- zirconium tetrafluoride (ZrF4) [P2_1/c, monoclinic]: optB88-vdW//rev-vdW-DF2 (remark: not checked against measurements) E_f -3.94 eV per atom [measured: ZrF4 (C2/c): formation enthalpy -1912.5 kJ/mol (298 K)]
- platinum dialuminide (PtAl2) [Fm-3m, cubic]: r²SCAN E_f -0.98 eV per atom [measured: formation enthalpy -252 kJ/mol, or -0.8706 eV/atom (quoted from the de Boer and Pretorius compilations)]
- rutile-type vanadium(II) fluoride: optB88-vdW//rev-vdW-DF2 (remark: not checked against measurements; has imaginary modes; open d shells are described poorly without a U) E_f -2.69 eV per atom
- nickel monophosphide (NiP) [Pbca, orthorhombic]: r2SCAN+rVV10//rev-vdW-DF2 (remark: not checked against measurements) E_f (from solid Ni and black phosphorus) -0.48 eV per atom
- RuTi [Pm-3m, cubic]: RPBE on rescaled r2SCAN geometries E_f -0.74 eV per atom [measured: formation enthalpy -154 kJ/mol, or -0.798 eV per atom (by calorimetry)]
- Pd3B [Pnma]: r2SCAN+rVV10//rev-vdW-DF2 (remark: not checked against measurements; counts from a falsely ferromagnetic state of an element) E_f -0.27 eV per atom
- B2 cobalt aluminide [Pm-3m, cubic]: RPA@PBEsol//rev-vdW-DF2 (remark: not checked against measurements; counts from a ferromagnet, for which the RPA is doubtful) E_f -0.57 eV per atom [measured: formation enthalpy -110 kJ/mol (thermochemical measurement)]
- C40 tantalum disilicide [P6_422, hexagonal]: optB88-vdW//rev-vdW-DF2 in VASP E_f -0.34 eV per atom [measured: formation enthalpy -28.5 kcal/mol, or -0.412 eV/atom (hexagonal, 298 K)]
- V4O7 [P-1]: optB88-vdW//rev-vdW-DF2 (remark: not checked against measurements; open d shells are described poorly without a U) E_f -2.60 eV per atom [measured: formation enthalpy -631 kcal/mol (298 K)]
- Al3Sc [Pm-3m]: PBEsol on rescaled r2SCAN geometries E_f -0.47 eV per atom [measured: formation enthalpy -174 kJ/mol, or -0.451 eV/atom (L12 ordered cubic, 300 K)]
- cobalt trifluoride (CoF3) [R-3c, rhombohedral]: r2SCAN+rVV10//rev-vdW-DF2 (remark: not checked against measurements; open d shells are described poorly without a U) E_f -2.19 eV per atom [measured: CoF3 (trigonal, R-3c): formation enthalpy -779 kJ/mol]
- CoN [F-43m]: rev-vdW-DF2 (remark: not checked against measurements; has imaginary modes) E_f 0.00 eV per atom